Computed values

## Au2PoS in Cm
r²SCAN+rVV10 results
mean atomic volume: 24.4 A^3/atom

## Ga2V5Ti in P-4m2
r2SCAN results
mean atomic volume: 14.4 A^3/atom

## Pt9In2Ga in P4/mmm
r2SCAN results
mean atomic volume: 15.8 A^3/atom

## AuRbC2 in P4/mmm
r2SCAN results
mean atomic volume: 26.2 A^3/atom

## Cd2K2TeO6 in C2/m
r2SCAN results
mean atomic volume: 15.7 A^3/atom

## SrBaBr4 in R-3m
r²SCAN+rVV10 results
mean atomic volume: 35.3 A^3/atom

## InBO3 in Pnma
r2SCAN results
mean atomic volume: 10.8 A^3/atom
measured: InBO3 (R-3c): volume = 10.36 Å³/atom (296 K, diffraction)

## PuAc2Ba3N6 in C2/m
r2SCAN results
mean atomic volume: 20.1 A^3/atom

## InNi2Sc8 in C2/m
r2SCAN results
mean atomic volume: 21.7 A^3/atom

## Sn3Pd2RuMg3 in P-62m
r2SCAN results
mean atomic volume: 18.6 A^3/atom

## Zn2Sr3Ge4 in C2/m
r2SCAN results
mean atomic volume: 24.5 A^3/atom

## Ni6MoNb in Pmm2
r2SCAN results
mean atomic volume: 11.8 A^3/atom

## V3MnO9 in C2/c
r²SCAN+U results
mean atomic volume: 15.0 A^3/atom

## SnGaAg2 in P4/mmm
r2SCAN results
mean atomic volume: 19.4 A^3/atom

## Ru3La2 in Fdd2
r2SCAN results
mean atomic volume: 22.3 A^3/atom

## InAg6F12 in R-3
r2SCAN results
mean atomic volume: 14.8 A^3/atom

## Rb8CmO6 in P-1
r²SCAN+rVV10 results
mean atomic volume: 21.9 A^3/atom

## Sn3Ga4AgBa2 in P-4m2
r2SCAN results
mean atomic volume: 26.2 A^3/atom

## Zn2Au8Pt in C2/m
r2SCAN results
mean atomic volume: 16.6 A^3/atom

## Sn2Au3Sr3 in Cmcm
r2SCAN results
mean atomic volume: 27.7 A^3/atom

## In3Cu8Sc in R3m
r2SCAN results
mean atomic volume: 14.5 A^3/atom

## Pt2Ca2Sr in Cmc2_1
r2SCAN results
mean atomic volume: 26.9 A^3/atom

## CuYGeTe3 in Pnma
r²SCAN+rVV10 results
mean atomic volume: 27.5 A^3/atom

## WHfCaO6 in P-31c
r2SCAN results
mean atomic volume: 13.4 A^3/atom